First-principles data

- triclinic I7 Sc1 Te1 (space group P-1, triclinic): r²SCAN+rVV10 formation energy -0.71 eV/atom
- Ca2Mg3CdNiS7 (space group R3m): HSE06 theoretical band gap 2.52 eV
- hexagonal Cr2 N1 Zn1 (space group P6_3/mmc, hexagonal): GGA-PBEsol net magnetic moment 0.00 μB/atom
- monoclinic Ge1 Ta5 (space group Cm, monoclinic): r²SCAN volume 17.6 Å³/atom
- monoclinic F7 Fe1 Ni2 (space group P2_1, monoclinic): r²SCAN+U net magnetic moment 0.00 μB/atom
- triclinic Ge3 In5 (space group P-1, triclinic): r²SCAN net magnetic moment 0.00 μB/atom
- tetragonal Fe5 Ge1 Zr1 (space group P4/nmm, tetragonal): r²SCAN formation energy -0.21 eV/atom
- orthorhombic Fe1 Mn2 Mo1 Zr2 (space group Cmcm, orthorhombic): r²SCAN net magnetic moment 0.00 μB/atom
- orthorhombic B1 Hf2 (space group Pnma, orthorhombic): r²SCAN density 12.58 g/cm³, energy above competing phases 21 meV/atom, cohesive energy 6.82 eV/atom, states at Fermi level 0.41 per eV per atom
- cubic Be3 Se4 Zn1 (space group P-43m, cubic): r²SCAN volume 18.5 Å³/atom
- monoclinic Co2 Ru1 Sb4 (space group C2/m, monoclinic): r²SCAN+rVV10 largest atomic moment 0.79 μB, magnetisation 0.00 T, size of the spin polarisation at Fermi level 0.00 %, lead of parallel spins over the best other order -17 meV per magnetic atom
- Fe2P-type BaCl2: r²SCAN+rVV10 formation energy -3.03 eV/atom; vs experiment: BaCl2 (Pnma): formation enthalpy -858.5 kJ/mol, or -2.966 eV/atom (298 K, experimental value from the JANAF tables)
- monoclinic Ag1 Fe2 Na1 S4 (space group P2_1, monoclinic): HSE06 theoretical least direct gap 2.23 eV
- triclinic F1 Mo1 S4 V1 (space group P-1, triclinic): r²SCAN+rVV10 volume 17.3 Å³/atom
- tetragonal As1 Co4 Mn2 Si1 (001) (space group P4/mmm, tetragonal): r²SCAN surface energy 1.96 J/m2
- ScInN2 (space group Pna21): r²SCAN density 5.22 g/cm³, energy above competing phases 150 meV/atom, cohesive energy 4.99 eV/atom